First-principles data

compound & symmetry & system & method & V/N [Å3/atom] & lab value \\
\hline
TiNbAlC & P-3m1, trigonal & uniaxial strain ∥ [0001]: +2.4% & r²SCAN & 14 & - \\
hexagonal Mg2Ni & - & (11-20) in-plane biaxial strain of -1% & PBEsol & 16 & unstrained Mg2Ni (P6222): volume = 17.25 Å³/atom (diffraction) \\
ordered In0.5Ga0.5As & P3m1, trigonal & - & MACE-MPA-0 (machine-learned potential) & 27 & - \\
ordered Cd0.5Zn0.5O & P-4m2, tetragonal & uniaxial strain ∥ [100]: -0.75% & CHGNet 0.3.0 (machine-learned potential) & 15 & - \\
wurtzite cadmium(II) telluride & - & - & PBE & 36 & CdTe (F-43m): volume = 34.01 Å³/atom (diffraction) \\
MgCu2ZnO4 & Pmmm, orthorhombic & - & MACE-MPA-0 (machine-learned potential) & 10 & - \\
LiHgB2C2 & P-3m1, trigonal & at 4 GPa & PBE+D4 & 10 & - \\
ordered In0.8Al0.2N & C2/m, monoclinic & - & GFN1-xTB (tight binding) & 14 & - \\